Computed values

When the Fe-Co-Pt compound FeCo₃Pt₂ in P3m1 is calculated with DFT-PBEsol, the ΔHf is 0.1 eV per atom. When SnGe₃Si₂N₈ in Pm is calculated with DFT (LDA) (remark: doubtful: it includes the strain energy of another functional's geometry), the ΔHf is -0.7 eV per atom. We ran MACE-MPA-0 (machine-learned potential) on ordered MoAs₀.₅P₀.₅ in P6̄m2 and found that its ΔHf is -0.4 eV per atom. When Ti₃VSi₂Ge₂ in Pmmm is calculated with AM05 (remark: doubtful: it includes the strain energy of another functional's geometry), the ΔHf is -0.5 eV per atom. We ran AM05 on La₂NiGaSb₄ (lanthanum nickel gallium antimonide) in P4̄m2 (remark: doubtful: it includes the strain energy of another functional's geometry) and found that its ΔHf is -0.7 eV per atom. We ran TPSS on Sn₂GePb₇ in Imm2 (remark: doubtful: it includes the strain energy of another functional's geometry) and found that its ΔHf is 0.3 eV per atom. When chalcopyrite CuAlSe2 in I-42d is calculated with DFT-PBEsol (remark: doubtful: it includes the strain energy of another functional's geometry), the ΔHf is -0.6 eV per atom. When the La-Ir-Pb compound LaIr₃Pb₂ in P6/mmm is calculated with DFT-PBEsol, the ΔHf is 0.0 eV per atom. We ran revPBE on orthorhombic perovskite KNbO₃ (started as Pm) and found that its ΔHf is -2.5 eV per atom. When KNbO3 (Amm2) is measured, the formation enthalpy is -1336 kJ/mol (orthorhombic perovskite, powder, 298 K, oxide melt solution calorimetry with thermochemical cycle). We ran DFT-PBEsol on ordered WSi₀.₅Ge₁.₅ in Cm and found that its ΔHf is 0.3 eV per atom. We ran optB88-vdW on BiFeO₂S in Pmm2 (remark: doubtful: it includes the strain energy of another functional's geometry) and found that its ΔHf is -0.8 eV per atom. When Ca₂SrSnF₈ (calcium strontium tin fluoride) in P4mm is calculated with DFT (LDA) (remark: doubtful: it includes the strain energy of another functional's geometry), the ΔHf is -3.5 eV per atom. We ran SevenNet-l3i5 (machine-learned potential) on the Ru-Co-Ni compound RuCoNi in I4mm and found that its ΔHf is 0.1 eV per atom. We ran SCAN on RuVO₄ (ruthenium vanadium oxide) in Cmmm (remark: doubtful: it includes the strain energy of another functional's geometry) and found that its ΔHf is -1.9 eV per atom. When PbRu3O8 in Cmmm is calculated with SevenNet-0 (machine-learned potential), the ΔHf is -1.0 eV per atom. When Mn₂Ir₅GeP₂ in Pbam is calculated with DFT-PBE, the ΔHf is -0.2 eV per atom. When SrAl₂SnO₆ (strontium aluminum tin oxide) in I4̄2m is calculated with DFT-r2SCAN, the ΔHf is -2.7 eV per atom. When GaAlNP in P3m1 is calculated with SevenNet-0 (machine-learned potential), the ΔHf is -0.5 eV per atom. When Mn3Sn in P63/mmc (spins ferromagnetic) is calculated with PW91 (remark: doubtful: it includes the strain energy of another functional's geometry), the ΔHf is 0.1 eV per atom. We ran MACE-MPA-0 (machine-learned potential) on Ga4AlBP6 in Cm and found that its ΔHf is -0.3 eV per atom. When Ca2FeTaO6 in P21/m is calculated with PBE+U, the ΔHf is -3.1 eV per atom. We ran DFT-PBEsol on PbTiO₂Se in P4mm and found that its ΔHf is -1.8 eV per atom. When Mn3Co3Ga2 in R-3m is calculated with MACE-MPA-0 (machine-learned potential), the ΔHf is -0.1 eV per atom. We ran DFT-PBE on the Ti-Cu-In-Al compound TiCuInAl in P4mm and found that its ΔHf is -0.2 eV per atom. When GaAlPSb in R3m is calculated with DFT-PBEsol, the ΔHf is -0.2 eV per atom. We ran PBE+D3(BJ) on V₂S₂SeTe in P3m1 and found that its ΔHf is -0.7 eV per atom. We ran DFT-PBE on AlScO3 in P3m1 (remark: doubtful: it includes the strain energy of another functional's geometry) and found that its ΔHf is -3.1 eV per atom. We ran DFT-PBEsol on ilmenite-type MgSnO₃ and found that its ΔHf is -2.2 eV per atom. When CsAgCl₂ (cesium silver chloride) in Cmcm is calculated with SCAN (remark: doubtful: it includes the strain energy of another functional's geometry), the ΔHf is -1.4 eV per atom. We ran rev-vdW-DF2 on HgSnSb₂Te₅ in P3m1 and found that its ΔHf is -0.1 eV per atom. We ran DFT-r2SCAN on MgSiV₂O₈ in Amm2 (remark: doubtful: it includes the strain energy of another functional's geometry) and found that its ΔHf is -2.4 eV per atom. When KBaFe4As4 in Cmmm is calculated with DFT-PBE, the ΔHf is -0.4 eV per atom.